First-principles data

[AM05] Pt₄GeV (space group P6̄m2, no. 187): net magnetization = 0.17 Bohr magnetons per atom
[DFT (PBE)] altaite (PbTe), -1% biaxial strain parallel to (110): lowest zone-centre optic mode frequency (negative when imaginary) = 24.36 cm⁻¹
[r2SCAN meta-GGA] cubic CaTiO₃ (space group Pm3̄m, no. 221), P = 8 GPa: theoretical band gap Eg = 2.41 eV [experimental value: CaTiO3 (orthorhombic perovskite, Pnma) at ambient pressure: band gap 3.5 eV]
[DFT (PBEsol)] Li₂Zn (space group P6/mmm, no. 191): formation energy = -0.11 eV/atom
[PET-MAD-S 1.6 (machine-learned potential)] InGa₄AsSb₄ (space group R3m, no. 160): Voigt–Reuss–Hill shear modulus = 27.72 GPa, VRH-averaged elastic modulus E = 69.91 GPa, single-crystal elastic constant C11 = 88.37 GPa, single-crystal elastic constant C12 = 28.96 GPa, single-crystal elastic constant C13 = 25.71 GPa, single-crystal elastic constant C33 = 101.8 GPa
[r2SCAN meta-GGA] CuIn (space group Pm-3m): formation energy = 0.14 eV/atom
[DFT (PBE)] ZrGe₃O₈ (space group C222, no. 21), -2% biaxial strain parallel to (100): effective mass of electrons = 0.37 m₀
[DFT (PBE)] Sr₂ZrTiO₆ (space group P4mm, no. 99) (remark: doubtful): mean distance d_avg of the 4 nearest atoms from the Sr site = 2.672 Å
[DFT (PBEsol)] B3AlN2As2 (space group P3m1): a = 3.128 Å, c = 10.46 Å, ρ = 4.444 g/cm³, avg. NN distance rNN = 1.759 Å
[PBE+D3(BJ)] Ga₂TeSe (space group P3̄m1, no. 164), +1.5% strain applied along the [11̄00] axis: energy relative to the unstrained structure = 1.280 meV atom⁻¹, uniaxial stress (tension positive) = 1.077 GPa
[r2SCAN meta-GGA] Ba₂Cu₂CS (space group P6̄m2, no. 187): formation energy = -0.27 eV/atom
[r2SCAN meta-GGA] VNbO₄ (space group Pc, no. 7), +1.6% biaxial strain in (001), no Poisson relaxation: D(E) averaged from about 0.4 eV below to about 0.4 eV above EF = 0.227 states/eV per atom, spin polarization ratio near the Fermi energy = 93.36 %, maximum site-projected spin moment = 1.753 μ_B